DFT results

* scandium gallium nitride (Sc3GaN4) [Pmmm, no. 47]: HSE06 computed min. direct gap 1.595 eV
* CdAl4As4S [R3m, no. 160]: r²SCAN0 computed min. direct gap 3.362 eV
* cesium potassium molybdenum bromide (Cs2KMoBr6) [Fm-3m, no. 225], keeping the Cs2KMoCl6 lattice: DD-r²SCANH computed Eg 4.82 eV
* Zr3Ti3Ge2As [P-62m, no. 189], ε_biax = +1% in the (0001) plane: r2SCAN strain along the (0001) plane normal -1.067 %
* tin titanium oxide (SnTiO3) [P21/m, no. 11], ε_biax = +2.4% in the (010) plane: rVV10 (remark: without LO-TO splitting) highest Γ-point phonon frequency 748 cm-1 [experiment: unstrained SnTiO3 (R-3): highest zone-centre phonon 706 cm⁻¹ (powder, 300 K, Raman)]
* manganese zinc cobalt selenide (MnZn2CoSe4) [P-42m, no. 111]: AM05 DOS near EF (about ±0.2 eV) 0.755 states/eV per atom, spin polarization near the Fermi level -11.03 %, max. atomic spin moment ms 3.977 μ_B
* 4H-SnS2, ε_biax = +2% in the (0001) plane: rev-vdW-DF2 mean atomic volume 23.6 Å³/atom
* cesium lithium scandium chloride (Cs2LiScCl6) [P-3m1, no. 164]: HSE06 computed min. direct gap 5.544 eV